LaYTa2O8 (C2) / MACE-MPA-0 (machine-learned potential) / θ$_{D}$ from elastic constants 402.5 K
Ge$_{5}$STe$_{4}$ (010) surface (Cm), thickness t = 4.1 Å / HSE06@PBE / ionisation energy 4.65 eV
Cu3PS4 (Pmn21), neutral Cu vacancy (site 2 of 2), 32-atom cell, from the pure elements / PBEsol / formation enthalpy 0.50 eV
galena (lead(II) sulfide), (001) facet, thickness t = 8.9 Å / HSE06 / conduction band minimum below the vacuum level 3.28 eV [experiment: PbS (Fm-3m): electron affinity 4.6 eV (300 K)]
TaIrSi2 (Pmn21), (110) surface, 10.0 Å film / revPBE / WF 4.54 eV
InGa4AlP6 (P3m1) / PBE / cell length a 3.933 Å / lattice parameter c 19.47 Å
B20 RuGe / WC (remark: doubtful: the gap is so narrow that the bands may be crossed or inverted) / calculated smallest direct gap 0.252 eV [experiment: band gap 0.15 eV (B20 cubic, ceramic, electrical resistivity)]
indium bismuthide (100) surface (P4/nmm), thickness t = 7.3 Å / PBE (remark: doubtful: it includes the strain energy of another functional's geometry) / surface formation energy 0.32 J/m²